Simulation summary

We ran GGA-PBEsol on trigonal HgCd7S6Te2 [P3m1, No. 156] and found that its formation energy is -0.47 eV/atom.

When orthorhombic RbPbI2Br [Pmmm, No. 47] (initial space group P21/m) is calculated with GGA-PBEsol, the formation energy is -1.17 eV/atom.

When Na4AgF3Br2 [Immm] (+2% uniaxial strain along [010], other dimensions held) is calculated with GGA-PBEsol, the mean distance to the nearest neighbour is 2.464 Å, the shortest distance from Br to its first shell of neighbours is 2.815 Å and the longest distance from Br to its first shell of neighbours is 3.018 Å.

When monoclinic MgBiSbSe4 [C2/m, No. 12] (under uniaxial strain of +1% in the [100] direction) is calculated with GGA-PBE (remark: doubtful: the differences between the cells may be largely numerical noise or rounding), the electron effective mass is 0.28 m_e.

When orthorhombic ZnHgSSe [Pmm2, No. 25] (+3% isotropic strain within the (001) plane) is calculated with revPBE, the volume is 26.4 Å³/atom.

We ran rev-vdW-DF2 on hexagonal VMoTe4 [P-6m2, No. 187] and found that its formation energy is -0.28 eV/atom.

We ran DFT-LDA on rhombohedral In2TeSe [R3m, No. 160] and found that its elastic constant C44 is 10.94 GPa.

In the lab, RbCl (Fm-3m) shows a volume of 35.63 Å³/atom (diffraction). When rock-salt RbCl is calculated with PET-MAD-S 1.6 (machine-learned potential), the volume is 36.2 Å³/atom.

When CdPbAs2 [P-4m2] (at 4 GPa) is calculated with GGA-PBEsol, the volume is 27.4 Å³/atom.

We ran GGA-PBEsol on rhombohedral Ag2TaNbO6 [R-3, No. 148] (under uniaxial strain of -1% in the [0001] direction) and found that its volume is 11.9 Å³/atom.

We ran PBE+D3(BJ) on rhombohedral InGa5N6 [R3, No. 146] (+1.6% isotropic strain within the (11-20) plane) and found that its computed band gap is 1.04 eV.

We ran GGA-PBEsol on rhombohedral Sc4Al3N7 [R-3m, No. 166] and found that its electron effective mass is 0.34 m_e.

We ran GLLB-SC on trigonal Zn3STe2 [P3m1, No. 156] and found that its hole mass (harmonic mean over directions) is 0.241 m_e.

When orthorhombic TiSiO4 [Pmc2_1, No. 26] is calculated with WC (remark: doubtful), the hole mass (harmonic mean over directions) is 1.655 m_e.

We ran GGA-PBEsol on orthorhombic CoNiSi2 [Pmm2, No. 25] and found that its lattice constant a is 2.866 Å, its lattice constant b is 3.290 Å, its lattice constant c is 4.705 Å, its density is 6.504 g/cm³, its mean distance to the nearest neighbour is 2.337 Å and its shortest distance from Co to its first shell of neighbours is 2.335 Å.

When monoclinic RuCo5 [P2/m, No. 10] is calculated with GGA-PBE, the lattice constant a is 4.396 Å, the lattice constant b is 2.529 Å, the lattice constant c is 6.191 Å, the density is 9.547 g/cm³, the mean distance to the nearest neighbour is 2.489 Å and the β of the conventional cell is 90.21 °.

We ran GGA-PBEsol on Fe2CoPd2Ni [Amm2] (+3% uniaxial strain along [010]) and found that its density of states within about 0.2 eV of the Fermi level is 0.841 states/eV per atom, its spin polarisation near the Fermi level is -66.40 % and its largest spin moment on one atom is 2.994 μB.

When tetragonal Tb2BiO2 [I4/mmm, No. 139] (+3% isotropic strain within the (100) plane) is calculated with PET-OMat-S (machine-learned potential), the energy relative to the unstrained cell is 13.41 meV/atom and the mean in-plane stress, positive in tension is 3.340 GPa.

We ran DFT-LDA on NiAs-type NiBi (under uniaxial strain of -2% in the [0001] direction) and found that its density of states within about 0.2 eV of the Fermi level is 0.621 states/eV per atom, its mean Fermi velocity is 6.361 10⁵ m/s, its energy relative to the unstrained cell is 2.493 meV/atom and its uniaxial stress, positive in tension is -2.387 GPa.

When a free-standing 2D crystal of Ta2PdSe6 (uniaxial ΔL/L0 = +1.6% along the in-plane direction orthogonal to a shortest lattice vector) is calculated with GGA-PBEsol, the work function is 5.14 eV.

When tetragonal LuPO4 [I4_1/amd, No. 141] (at the lattice parameters of LaPO4) is calculated with PET-OMAD-S (machine-learned potential) (remark: without LO-TO splitting), the highest zone-center phonon is 917 cm-1.

We ran GGA-PBE on orthorhombic MnFeCo [Fmm2, No. 42] and found that its density of states within about 0.4 eV of the Fermi level is 1.356 states/eV per atom and its largest spin moment on one atom is 1.991 μB.

When monoclinic CuBiCl4 [C2/m, No. 12] is calculated with PBE+D3(BJ), the electron effective mass is 0.70 m_e.

We ran GGA-PBEsol on rhombohedral Cd2SeTe [R3m, No. 160] and found that its formation energy is -0.45 eV/atom.

We ran TPSS on tetragonal RuCuTi2 [P4/mmm, No. 123] (remark: doubtful: it includes the strain energy of another functional's geometry) and found that its formation energy is -0.38 eV/atom.

We ran GGA-PBE on trigonal GeSi9C2 [P3m1, No. 156] and found that its volume is 17.6 Å³/atom.

When trigonal GeSi3O8 [P321, No. 150] is calculated with r2SCAN meta-GGA, the volume is 16.1 Å³/atom.

When hexagonal CaCrAl9 [P6_3/mmc, No. 194] is calculated with GGA-PBE, the lattice constant a is 7.443 Å and the lattice constant c is 8.414 Å.

When a free-standing 2D crystal of Pt3Se4Te2 is calculated with rev-vdW-DF2, the density of states within about 0.2 eV of the Fermi level is 0.271 states/eV per atom.

When monoclinic Au3Cu5Sn8 [Pm, No. 6] is calculated with GGA-PBEsol, the volume is 19.9 Å³/atom.

When monoclinic MnFeB8 [P2/m, No. 10] is calculated with PET-OMat-S (machine-learned potential), the bulk modulus is 256 GPa.

We ran HSE06@PBE on rhombohedral InGa2AlO6 [R3, No. 146] (applied [0001]–[11-20] shear of +1.12%) and found that its computed band gap is 4.33 eV.